Computed values

According to SevenNet-l3i5 (machine-learned potential), orthorhombic Cd2Sn2S3Te [Pmmm] (at 3 GPa) has a cell volume per atom of 23.4 Å³/atom.
At the DFT-PBEsol level, rhombohedral MgCuO2 [R-3m] shows a mean density of states in a window of roughly ±0.2 eV centred on E_F of 0.774 states/eV per atom, a mean Fermi speed of 1.363 10⁵ m/s, a spin polarisation near the Fermi level of -99.66 % and a maximum spin magnetic moment on a single atom of 0.597 μ_B.
According to DFT-PBE, LaSc2F9 [Cmmm] has a cell volume per atom of 19.9 Å³/atom.
According to SevenNet-l3i5 (machine-learned potential), PtNi3Pd2Si2 [Pm] has a cell volume per atom of 13.0 Å³/atom.
At the Stillinger-Weber (force field) level, tetragonal Hg5S3Se2 [I-4m2] shows an elastic stiffness constant C44 of 26.30 GPa, a ν (Hill average) of 0.341, a polycrystalline longitudinal elastic wave velocity v_l of 3.367 km/s, an aggregate shear-wave velocity V_S of 1.655 km/s and a Θ_D (elastic) of 186.1 K.
At the DFT-PBE level, rhombohedral perovskite lanthanum gallium oxide (R3c starting geometry) shows a total energy with respect to the R-3c structure of 0.00 meV atom⁻¹.
At the PET-OMat-S+D3(BJ) (machine-learned potential) level, Sr2NbInO6 [Fm-3m] (at 1.5 GPa) shows a cell volume per atom of 13.8 Å³/atom. Measurements on Sr2NbInO6 (P21/c) at ambient pressure find a volume of 13.36 Å³/atom (diffraction).
According to DFT-PBEsol, tetragonal BaPbZr2O6 [P4/mmm] (remark: without LO-TO splitting) has a highest optical phonon frequency at Γ of 740 1/cm.
At the rev-vdW-DF2 level, rhombohedral GeBiSbTe4 [R3m] (-2% isotropic strain within the (0001) plane) shows a calculated lowest direct band-gap energy E_dir of 0.389 eV. Experimentally, unstrained GeBiSbTe4 (trigonal, R-3m) has a band gap of 0.2 eV.
At the r²SCAN+rVV10 level, rhombohedral Mg3Zn2O5 [R-3m] (at 2 GPa) shows a direction-averaged hole mass m_h (harmonic mean) of 1.217 m_0.
At the MEAM (force field) level, tetragonal MnFeCo3Ni3 [P4mm] shows a minimum optical phonon frequency ω_min at the Γ point (imaginary modes negative) of 140.6 1/cm.
At the PET-MAD-S 1.6 (machine-learned potential) level, trigonal LaAl2Ge2 [P-3m1] (-1.5% isotropic strain within the (0001) plane) (remark: without LO-TO splitting) shows a highest optical phonon frequency at Γ of 315 1/cm.
According to mBJ, zinc orthosilicate phase II (+1.5% isotropic strain within the (001) plane) has a CBM effective mass of 0.43 m_0.
At the DFT-PBEsol level, cubic palladium ditelluride [Pa-3] (remark: without LO-TO splitting) shows a highest optical phonon frequency at Γ of 166 1/cm.
According to PET-OMAD-S (machine-learned potential), monoclinic HfZr3C2N2 [Cm] has a cell volume per atom of 12.1 Å³/atom.
At the HSE06@PBE level, rhombohedral RbBe2BO3F2 [R32] shows a calculated energy band gap of 7.92 eV. Measurements on it find an optical gap of 8.18 eV (UV absorption edge).
At the DFT-PBEsol level, tetragonal LaMnRuSi2 [I-4m2] (-1.5% uniaxial deformation along [100]) shows a c-axis length of 10.42 Å, a theoretical density of 6.853 g/cc, a mean NN distance of 2.537 Å, a shortest Si–neighbor distance in the first coordination shell of 2.383 Å, a longest Si bond length in the first coordination shell of 2.646 Å and an avg. transverse strain ε_T of 0.503 %.
According to PET-OMat-S (machine-learned potential), tetragonal PtNi2 [I4/mmm] has a cell volume per atom of 12.5 Å³/atom.
According to rigid-ion Morse (force field), petedunnite (CaZnSi2O6) [C2/c] (shear strain of +0.75% between the [100] and [010] directions) has a total energy per atom referenced to zero strain of 0.096 meV atom⁻¹ and a shear stress component of 0.369 GPa.
According to PET-OMat-S (machine-learned potential), Cs2PdC2 [P-3m1] (at 2 GPa) (remark: without LO-TO splitting) has a highest optical phonon frequency at Γ of 1855 1/cm. In the lab, Cs2PdC2 (P-3m1) at ambient pressure shows a highest zone-centre phonon of 1841 cm⁻¹ (powder, Raman).
At the PET-OMAD-S (machine-learned potential) level, hexagonal ZrNiCu [P-62m] shows a cell volume per atom of 14.5 Å³/atom.
According to PET-OMat-S+D3(BJ) (machine-learned potential), monoclinic ZnCdBi4O12 [Pm] (-0.8% isotropic strain within the (100) plane) has a total energy per atom referenced to zero strain of 0.960 meV atom⁻¹ and a ⟨σ_∥⟩ (tension positive) of -1.366 GPa.
At the DFT-PBE level, tetragonal Cd2ZnTe3 [I-4m2] shows a cell volume per atom of 33.9 Å³/atom.
According to PET-MAD-S 1.6 (machine-learned potential), orthorhombic HfTa3Si4 [Pmm2] (remark: doubtful: it relaxed to a cell whose proportions differ from the given one's by over 8%; without LO-TO splitting) has a highest optical phonon frequency at Γ of 422 1/cm.